First-principles data

| compound | theory | lowest Γ-point optical phonon frequency (r2SCAN, negative if imaginary) [cm-1] | frequency of the top phonon branch at Γ at the r2SCAN level, ignoring LO-TO splitting [cm-1] | lowest cell-doubling phonon frequency (r2SCAN, negative if imaginary) [cm-1] | r2SCAN imaginary soft-mode frequency (most negative value, 0 if none) [cm-1] | maximum phonon frequency (r2SCAN) [cm-1] | centre of gravity of the r²SCAN vibrational density of states [cm-1] | experiment |
|---|---|---|---|---|---|---|---|---|
| corundum (alumina) | r2SCAN, harmonic | 306 | 758 | 222 | 0 | 906 | 502 | highest zone-centre phonon = 751 cm⁻¹ (corundum, ceramic, Raman backscattering) |